We ran rigid-ion Morse (force field) on 2H-ScCuO2 (under biaxial strain of +0.8% in the (0001) plane) and found that its volume is 12.9 A^3/atom. In experiments on unstrained ScCuO2 (P63/mmc), the volume is 12.78 Å³/atom (11 K, diffraction). We ran PBE on SrPbF4 (R-3m) (under biaxial strain of -1% in the (0001) plane) and found that its volume is 17.2 A^3/atom.